Computed values

According to r²SCAN+D4, C24H12B2N4S4 (#2) (P = 0.5 GPa) has an average volume per atom of 12 A^3/atom. In experiments on C24H12B2N4S4 (P-1) at ambient pressure, the volume is 12.65 Å³/atom (173 K, diffraction). At the r²SCAN level, CsCoC4O4 (#82) shows an average volume per atom of 18 A^3/atom. At the GGA-PBEsol level, CdPbSSe (#160) (remark: doubtful) shows a static dielectric constant of 62. At the PBEsol+D3(BJ) level, Cs2KHTe2O8 (#12) shows a calculated Eg of 3.0 eV. At the HSE06+D3(BJ) level, C10H22MgN4O16P4 (P-1) (at 4 GPa) (remark: doubtful) shows a harmonic average of the effective mass of holes over crystal directions of 3.895 mₑ. According to vdW-DF-cx, Ge7Si4C3 (#160) has a DOS near EF (about ±0.4 eV) of 0.094 states/eV per atom. According to GGA-PBEsol, CoPd3In2 (#8) (at the lattice parameters of CoCu3In2) has a calculated Eg of 0.0 eV. According to LDA, C50H56F4N4O2 (#2) (remark: doubtful: it includes the strain energy of another functional's geometry) has a ΔEf of -0.2 eV/atom. At the GGA-PBEsol level, LaCdPS (R-3m) (+5.4% shear strain between [0001] and [1-100]) shows an electron effective mass of 0.21 mₑ. According to LDA, PbHOBr (#186) has an electron effective mass of 0.42 mₑ. According to GW (G0W0@r²SCAN), GeC (germanium carbide) (#156) (P = 6 GPa) has a calculated minimum direct energy gap of 4.251 eV. According to r²SCAN, K2Li2SrP2 (#166) (-1% equibiaxial strain in (0001)) has an a of 4.461 angstrom, a length of lattice vector c of 37.36 angstrom, a ρ of 1.869 g/cm3, a mean nearest-neighbor separation of 2.862 angstrom, a shortest center-to-vertex distance in the K coordination polyhedron of 3.262 angstrom and a longest K–neighbour distance in the first coordination sphere of 3.266 angstrom. At the rev-vdW-DF2 level, ordered ReSe1.5Te0.5 (#187) shows a DOS near EF (about ±0.4 eV) of 0.910 states/eV per atom, a spin polarization around the Fermi energy of 7.80 % and a largest atomic spin magnetic moment of 0.403 μ_B. At the PET-OMat-S (machine-learned potential) level, U2Cu4Bi5 (#139) (remark: not the ground state) shows a polycrystalline shear modulus in the Voigt-Reuss-Hill approximation of 22.37 GPa, a Hill-averaged Young's modulus of 60.02 GPa, a single-crystal elastic constant C11 of 96.04 GPa, a single-crystal elastic constant C12 of 50.21 GPa, a single-crystal elastic constant C13 of 47.56 GPa and a single-crystal elastic constant C33 of 87.19 GPa. At the GGA-PBEsol level, CsCl-type IrAl (+1.5% equibiaxial strain in (111)) shows an average volume per atom of 14 A^3/atom. At the LDA level, K2AlGaS4 (#5) shows a ΔEf of -1.3 eV/atom. According to GAM, Ge2H4O2SSe (#7) (P = 4 GPa) has a calculated Eg of 2.5 eV. At the MACE-MPA-0 (machine-learned potential) level, Ti2MnPt2CuMg2 (#115) (remark: without LO-TO splitting) shows a maximum zone-center phonon frequency (no LO-TO splitting) of 316 1/cm. At the PET-OMAD-S (machine-learned potential) level, AuSnSb (#156) shows a Debye temperature from elastic constants of 118.3 K. According to LDA, C6H6INO (P21) has a harmonic average of the effective mass of holes over crystal directions of 1.720 mₑ. According to r²SCAN, ScIr2Cd (Fm-3m) (on the lattice of ScIr2In) has a DOS near EF (about ±0.2 eV) of 0.459 states/eV per atom and an avg. Fermi velocity vF of 6.965 10⁵ m/s. At the PBE0 level, C50H60N4S2 (#2) shows a calculated Eg of 1.7 eV. At the SevenNet-l3i5 (machine-learned potential) level, RbCo3O6 (#12) (-2% equibiaxial strain in (010)) shows an average volume per atom of 14 A^3/atom. At the r²SCAN+rVV10 level, Cu2SnGeO6 (#25) shows a DOS near EF (about ±0.2 eV) of 0.453 states/eV per atom. At the GGA-PBEsol level, Pb3SeTe2 (#59) shows a calculated Eg of 0.4 eV. At the SevenNet-l3i5 (machine-learned potential) level, Nb4MoSi3 (#140) shows a lowest q = 0 optical phonon frequency ν_opt (minus sign if imaginary) of 97.45 1/cm. According to GGA-PBEsol, Mg3Zn3Se5Te (#156) has a ρ of 4.342 g/cm3, a mean nearest-neighbor separation of 2.496 angstrom, an a of 4.143 angstrom, a length of lattice vector c of 20.36 angstrom and a Zn-site bond length averaged over the 4 nearest neighbours of 2.509 angstrom. At the r²SCAN level, V5Ir (#65) (remark: doubtful: two programs disagree under PBEsol) shows an extinction coefficient k at 589 nm of 4.051 and an extinction coefficient k at 193 nm of 2.549. According to mTASK, NaTaI6 (#12) (+2% equibiaxial strain in (010)) has a calculated minimum direct energy gap of 1.910 eV. According to MACE-MPA-0 (machine-learned potential), NaBiS2 (sodium bismuth disulfide) (#141) ([110] axis strained uniaxially by +1%) has an average volume per atom of 24 A^3/atom. At the r²SCAN level, Fe2NiIrGe8 (#71) shows a DOS near EF (about ±0.4 eV) of 0.267 states/eV per atom, a spin polarization around the Fermi energy of 28.20 % and a largest atomic spin magnetic moment of 1.124 μ_B. According to GGA-PBEsol, Ga5N2As2Sb (#8) has an average volume per atom of 18 A^3/atom.